DFT results

LAK run on strontium manganite (Pm-3m, #221) (remark: not the ground state) finished: largest on-site spin moment = 2.799 Bohr magnetons; vs experiment: ordered moment = 2.6 μB (cubic, for Mn, 77 K)
GGA-PBEsol run on Mn3SeO6 (R3, #146), in the Mn3WO6 lattice finished: largest on-site spin moment = 4.352 Bohr magnetons
GGA-PBEsol run on Li3Co2VO6 (C2/m), -3% uniaxial strain along [010] finished: largest on-site spin moment = 1.511 Bohr magnetons, energy difference ΔE with respect to the unstrained lattice = 7.584 meV/atom, uniaxial tensile stress (negative in compression) = -9.678 GPa
HSE06 hybrid DFT run on RuZrCrN3 (I4mm, #107), in the HfZrCrN3 lattice (remark: doubtful: differences from other cells or methods may come from unequal k-meshes, smearings or other settings) finished: largest on-site spin moment = 2.463 Bohr magnetons
GGA-PBEsol run on SrCaTiMnO6 (Pmmm), +0.75% biaxial strain in the (001) plane finished: largest on-site spin moment = 2.300 Bohr magnetons, energy difference ΔE with respect to the unstrained lattice = 1.392 meV/atom, mean biaxial stress (tension positive) = 2.772 GPa
GGA-PBEsol run on manganese niobate (P4_2/mnm, #136), [110] axis strained uniaxially by -0.8% finished: largest on-site spin moment = 3.807 Bohr magnetons, energy difference ΔE with respect to the unstrained lattice = 0.721 meV/atom, uniaxial tensile stress (negative in compression) = -2.415 GPa
PBE+U run on BiFe2CoO6 (P2_1/c, #14) finished: largest on-site spin moment = 4.180 Bohr magnetons
GGA-PBEsol run on manganese telluride (P6_3/mmc, #194), [11-20] axis strained uniaxially by -2% (remark: not the ground state) finished: largest on-site spin moment = 3.450 Bohr magnetons, energy difference ΔE with respect to the unstrained lattice = 1.597 meV/atom, uniaxial tensile stress (negative in compression) = -1.156 GPa; vs experiment: MnTe (P63/mmc): ordered moment = 4.62 μB (for Mn, at 2 K, by neutron diffraction, on a single crystal)
r2SCAN meta-GGA run on BaCr3O6 (C2/m, #12) finished: largest on-site spin moment = 2.830 Bohr magnetons
AM05 run on VSiO4 (I4_1md, #109) finished: largest on-site spin moment = 0.998 Bohr magnetons
r2SCAN meta-GGA run on SrPbCrNbO6 (F-43m), -2.25% biaxial strain in the (001) plane finished: largest on-site spin moment = 2.739 Bohr magnetons
GGA-PBE run on LiFe6Si4 (R-3m) finished: largest on-site spin moment = 1.800 Bohr magnetons
GGA-PBE run on Hf5MnBi2 (I4/mcm, #140) finished: largest on-site spin moment = 0.000 Bohr magnetons
r2SCAN meta-GGA run on Mn2Ir2O7 (Fd-3m, #227) finished: largest on-site spin moment = 4.370 Bohr magnetons
HSE06 hybrid DFT run on ZrVS4 (P-3m1, #164), (0001)-plane biaxial strain: +1% finished: largest on-site spin moment = 1.101 Bohr magnetons
r2SCAN meta-GGA run on Mn4Sb2O9 (Pbam, #55) finished: largest on-site spin moment = 4.070 Bohr magnetons
HSEsol run on manganese sulfide (P6_3/mmc, #194) finished: largest on-site spin moment = 4.097 Bohr magnetons; vs experiment: MnS (α, Fm-3m): ordered moment = 5 μB (for Mn, low temperature, neutron diffraction)
GGA-PBE run on MnNiP (Pnma, #62) finished: largest on-site spin moment = 2.340 Bohr magnetons
DFT-LDA run on VCuI2F (C2/m, #12) finished: largest on-site spin moment = 1.866 Bohr magnetons
GGA-PBEsol run on chromium(III) fluoride (R-3c, #167) finished: largest on-site spin moment = 2.819 Bohr magnetons; vs experiment: ordered moment = 3 μB (rhombohedral VF3 type, for Cr, neutron diffraction)
PBE+U run on Ni4Sn2As2O13 (Imm2) finished: largest on-site spin moment = 1.790 Bohr magnetons
HSE03 run on Gd2EuO3 (Imm2), +4.5% uniaxial strain along [100] finished: largest on-site spin moment = 6.823 Bohr magnetons
GGA-PBE run on chromium tribromide, isolated sheet, +1% equibiaxial in-plane strain finished: largest on-site spin moment = 2.783 Bohr magnetons, energy difference ΔE with respect to the unstrained lattice = 0.780 meV/atom, average in-plane stress (tensile positive) = 0.383 N/m
GGA-PBE run on spinel cadmium chromium sulfide (Fd-3m, #227), magnetic ordering: ferromagnetic finished: largest on-site spin moment = 3.091 Bohr magnetons; vs experiment: CdCr2S4 (normal cubic spinel, Fd-3m): ordered moment = 3 μB (single crystal, for Cr, 2 K, SQUID magnetometry)
PW91 run on KCrSe2 (R-3m) finished: largest on-site spin moment = 3.108 Bohr magnetons
RPBE run on Sr2FeBiO6 (Fm-3m, #225) (remark: not the ground state) finished: largest on-site spin moment = 2.534 Bohr magnetons
DFT-LDA run on CaVS3 (P4mm, #99), (001)-layered antiferromagnetic order finished: largest on-site spin moment = 1.105 Bohr magnetons
GGA-PBE run on BaNiGe (Pnma) finished: largest on-site spin moment = 0.000 Bohr magnetons
r2SCAN meta-GGA run on SrCa2V2O7 (Cmcm, #63) finished: largest on-site spin moment = 0.890 Bohr magnetons
GGA-PBE run on Mn2CoBGe (I4/mcm, #140) finished: largest on-site spin moment = 1.390 Bohr magnetons
r2SCAN meta-GGA run on BaCd2Cr6O12 (P-6) finished: largest on-site spin moment = 2.930 Bohr magnetons
PBE+U run on NiVBi2O8 (Imm2, #44) finished: largest on-site spin moment = 1.790 Bohr magnetons